Computed values

DFT-HSE06 run on W₂SnO₈ (space group #13) finished: volume = 12 Å³/atom
DFT-r2SCAN run on Be₂Ge₂As₃P (space group #5) finished: volume = 19 Å³/atom
r2SCAN+U run on monoclinic NiLuO₃ finished: volume = 10 Å³/atom [measured: volume 10.31 Å³/atom (diffraction)]
r2SCAN+U run on MnNiCuO₄ (space group #91) finished: volume = 10 Å³/atom
DFT-r2SCAN run on In₅CdMg₂ (space group #55) finished: volume = 24 Å³/atom
DFT-r2SCAN run on schafarzikite-type NiSb₂O₄ finished: volume = 15 Å³/atom [measured: volume 14.79 Å³/atom (diffraction)]
r2SCAN+rVV10 run on Sc3SbSe2 (space group C2/c) finished: volume = 22 Å³/atom
DFT-r2SCAN run on Fe₃W₂Si (space group #194) finished: volume = 13 Å³/atom
DFT-r2SCAN run on Nb2Pd (space group I4/mmm) finished: volume = 17 Å³/atom
DFT-r2SCAN run on GaMgAgSe₃ (space group #9) finished: volume = 25 Å³/atom
DFT-HSE06 run on In2GeSe (space group I-42d) finished: volume = 30 Å³/atom
DFT-HSE06 run on Sn₂O₃ (space group #14) finished: volume = 15 Å³/atom